Within DFT-HSE06, CsBrF₆ in R3̄m is found to have a mean atomic volume of 20 Å³/atom. Experimentally, CsBrF6 (R-3) has a volume of 17.48 Å³/atom (diffraction).